[SevenNet-0 (machine-learned potential)] Mg2 Sb4 Si1 Sn1 [I4̄] (remark: without LO-TO splitting): highest Γ-point phonon frequency = 280 1/cm
[DFT-LDA] rock-salt SrO [Fm-3m] (remark: without LO-TO splitting): highest Γ-point phonon frequency = 218 1/cm [observed: highest zone-centre phonon = 227 cm⁻¹ (infrared dielectric response)]
[DFT (PBEsol)] ilmenite-type CaSnO₃, uniaxial strain ∥ [0001]: +0.5% (remark: without LO-TO splitting): highest Γ-point phonon frequency = 599 1/cm
[Stillinger-Weber (force field)] Se3 Te1 Zn4 [R3m] (remark: without LO-TO splitting): highest Γ-point phonon frequency = 327 1/cm
[PET-OMat-S (machine-learned potential)] C1 Ca1 Co2 O1 [Fmmm] (remark: doubtful: it relaxed to a cell whose proportions differ from the given one's by over 8%; without LO-TO splitting): highest Γ-point phonon frequency = 877 1/cm
[PET-OMAD-S (machine-learned potential)] Mg4AgBi2Sb3 [Pm] (remark: without LO-TO splitting): highest Γ-point phonon frequency = 247 1/cm
[PET-MAD-S 1.6 (machine-learned potential)] Nb1 Sn2 Tl1 [P6₃mc] (remark: without LO-TO splitting): highest Γ-point phonon frequency = 199 1/cm
[DFT (PBEsol)] α-NaH2N [Fddd], +1.5% uniaxial strain along [001] (remark: without LO-TO splitting): highest Γ-point phonon frequency = 3352 1/cm [observed: unstrained NaH2N (Fddd): highest zone-centre phonon = 3261 cm⁻¹ (powder, 295 K, Raman spectroscopy)]
[PET-OMat-S (machine-learned potential)] SrCuSb [F-43m] (remark: without LO-TO splitting): highest Γ-point phonon frequency = 149 1/cm
[PET-OMAD-S (machine-learned potential)] Al2 O8 P1 Ta1 [P2] (remark: without LO-TO splitting): highest Γ-point phonon frequency = 884 1/cm
[r2SCAN meta-GGA] Hf1 O8 Si2 Zr1 [Cm] (remark: without LO-TO splitting): highest Γ-point phonon frequency = 953 1/cm [observed: Hf1 O8 Si2 Zr1 (alloy, I41/amd): highest zone-centre phonon = 1014 cm⁻¹ (Raman spectroscopy)]
[SevenNet-l3i5 (machine-learned potential)] Fe1 La1 O2 S1 [P4/mmm] (remark: without LO-TO splitting): highest Γ-point phonon frequency = 463 1/cm
[DFT-LDA] Bi1 Cs3 [Fm3̄m], 2 GPa (remark: without LO-TO splitting): highest Γ-point phonon frequency = 84 1/cm
[vdW-DF-cx] Au1 Co1 Sn8 [C222] (remark: without LO-TO splitting): highest Γ-point phonon frequency = 190 1/cm
[PBE+D4] In1 Na1 O2 [R3̄m] (remark: doubtful; without LO-TO splitting): highest Γ-point phonon frequency = 557 1/cm
[DFT (PBE)] Mo1 S2, free-standing 2D crystal, +1% uniaxial strain along the shortest lattice vector (remark: without LO-TO splitting): highest Γ-point phonon frequency = 457 1/cm
[PET-MAD-S 1.6 (machine-learned potential)] Cd1 O2 Zn1 [R3m] (remark: without LO-TO splitting): highest Γ-point phonon frequency = 550 1/cm
[DFT (PBEsol)] As1 Ga2 N1 [P4̄m2], shear strain of +3.38% between the [100] and [001] directions (remark: without LO-TO splitting): highest Γ-point phonon frequency = 455 1/cm
[Stillinger-Weber (force field)] Cd1 Hg1 S4 Zn2 [P3m1], (101̄0) in-plane biaxial strain of +1% (remark: without LO-TO splitting): highest Γ-point phonon frequency = 442 1/cm
[DFT (PBEsol)] 2H-SiC [P6₃mc], (0001) in-plane biaxial strain of +1.5% (remark: without LO-TO splitting): highest Γ-point phonon frequency = 814 1/cm [observed: unstrained SiC (3-layer polytype, F-43m): highest zone-centre phonon = 795 cm⁻¹ (Raman)]
[PET-OMat-S+D3(BJ) (machine-learned potential)] half-Heusler TiNiSn [F-43m] (remark: without LO-TO splitting): highest Γ-point phonon frequency = 260 1/cm [observed: highest zone-centre phonon = 255 cm⁻¹ (Raman spectroscopy)]
[PBE+D3] Al3 As4 In1 [P4̄3m], at the lattice parameters of InGa₃As₄ (remark: without LO-TO splitting): highest Γ-point phonon frequency = 355 1/cm
[r2SCAN+D3(BJ)] I3 Si1 [C2/m], at the lattice parameters of SiBr₃ (remark: without LO-TO splitting): highest Γ-point phonon frequency = 528 1/cm
[WC] Al1 Cu2 Ni1 [F4̄3m], 3 GPa (remark: without LO-TO splitting): highest Γ-point phonon frequency = 335 1/cm